## Al3 Bi2 P1 (space group P3m1, no. 156)
r2SCAN+D3(BJ)-ATM results
DOS near E_F (about ±0.2 eV): 0.024 states/eV per atom

## As1 P1 Rh3 (space group I212121, no. 24)
HISS results
DOS near E_F (about ±0.2 eV): 0.312 states/eV per atom

## F4 Li1 Mg1 Tl1 (space group I4mm, no. 107)
rSCAN results
calculated bandgap: 4.0 eV

## Cs3Au3P2 (space group R-3m), +0.75% uniaxial strain along [11-20]
DFT-HSE06 results
calculated smallest direct gap: 1.816 eV
E_strain: 0.069 meV/atom
axial stress under uniaxial loading (tensile positive): 0.089 GPa

## V5Ni (space group P-1)
DFT-PBEsol results
DOS near E_F (about ±0.4 eV): 1.093 states/eV per atom
highest phonon frequency at q = 0 for the cell used in the calculation: 315.2 cm-1

## In2 N3 Sc1 (space group P-3m1, no. 164), biaxially strained by -1.5% in the (0001) plane
PBEsol on HSE06 bands with spin–orbit coupling results
isotropic average of the electron mobility at T = 300 K: 1271 cm2/V·s
electron mobility at 300 K averaged over directions in the strained plane: 1228 cm2/V·s
electron mobility perpendicular to the strained plane at 300 K: 1358 cm2/V·s
Tr(μ_h)/3 at T = 300 K: 148.0 cm2/V·s
hole mobility at 300 K averaged over directions in the strained plane: 196.7 cm2/V·s
hole mobility μ_⊥ at 300 K (perpendicular to the strain plane): 50.58 cm2/V·s

## γ-Mg2GeO4, uniaxially strained by +3% along [001]
PET-OMAD-S (machine-learned potential) results
V/N: 10 Å³/atom
experiment: unstrained Mg2GeO4 (Fd-3m): volume = 10.01 Å³/atom (diffraction)

## C1 Si7 (space group Pmm2, no. 25), uniaxially strained by -0.8% along [100]
GFN1-xTB (tight binding) results
E_strain: 0.558 meV/atom
axial stress under uniaxial loading (tensile positive): -1.188 GPa

## Hf3 Si1 (space group I4/mmm, no. 139)
WC results
DOS near E_F (about ±0.2 eV): 0.749 states/eV per atom
average v_F: 3.525 10⁵ m/s

## Ga3 Hf2 Zn1 (space group R-3m, no. 166)
DFT-r2SCAN results
density ρ: 10.66 g/cm³
mean NN distance: 2.720 Å
unit-cell parameter a: 5.215 Å
c lattice constant: 12.53 Å
average distance from the Hf site to its 16 nearest neighbors: 3.072 Å

## Al1 Pd3 (space group Pm-3m, no. 221)
DFT-PBEsol results
remark: without LO-TO splitting
top zone-centre optical mode: 240 cm-1

## H6 Lu1 Rh1 (space group R-3m, no. 166)
DFT-HSE06 results
remark: without LO-TO splitting
top zone-centre optical mode: 2104 cm-1

## Al1 Ge1 P1 (space group P3m1, no. 156)
DFT-HSE06 results
remark: without LO-TO splitting
top zone-centre optical mode: 445 cm-1

## Be1 Mg1 Se3 Zn1 (space group P3m1, no. 156), sheared by +1.2% between the [1-100] and [0001] axes
DFT-PBEsol results
lowest q = 0 optical phonon frequency ν_opt (minus sign if imaginary): 43.69 cm-1
ε_∞ (isotropic average): 6.037
polarization-averaged long-wavelength refractive index: 2.457

## C1 Ir1 Pd1 Y2 (space group P4/mmm, no. 123)
DFT-HSE06 results
ΔH_f: -0.8 eV/atom

## As2 Ba1 Li1 Sc1 (space group I-4m2, no. 119)
DFT-r2SCAN results
density ρ: 4.431 g/cm³
mean NN distance: 2.825 Å
unit-cell parameter a: 4.321 Å
c lattice constant: 13.61 Å
average distance from the As site to its 4 nearest neighbors: 2.631 Å

## Ga2 Ni2 Pb1 (space group P-3m1, no. 164)
DFT-r2SCAN results
V/N: 16 Å³/atom

## Mg1 Se3 Te1 Zn3 (space group Amm2, no. 38), biaxially strained by -1.5% in the (001) plane
DFT-r2SCAN results
maximum distance from Mg to its first-shell neighbors: 2.588 Å
lattice strain perpendicular to the (001) planes: 1.770 %

## Hf1 S4 Se2 V2 (space group P-3m1, no. 164)
HISS results
maximum spin magnetic moment on a single atom: 1.731 μ_B

## Ca1 Cl2 O4 Sb2 Sr1 (space group Amm2, no. 38)
optB86b-vdW results
calculated smallest direct gap: 3.354 eV

## Cu3Au-type TaIr3
DFT-r2SCAN results
DOS near E_F (about ±0.2 eV): 0.309 states/eV per atom
average v_F: 6.701 10⁵ m/s

## N1 O1 P1 (space group Cc, no. 9)
DFT (LDA) results
V/N: 12 Å³/atom

## CsCl-type CoHf
LAK results
remark: not the ground state
ΔH_f: -0.4 eV/atom
experiment: formation enthalpy = -85.6 kJ/mol (298 K, direct synthesis calorimetry)

## Cs3 F1 H2 (space group Immm, no. 71), biaxially strained by +1.5% in the (001) plane
DD-RSH-CAM+SOC results
calculated bandgap: 5.5 eV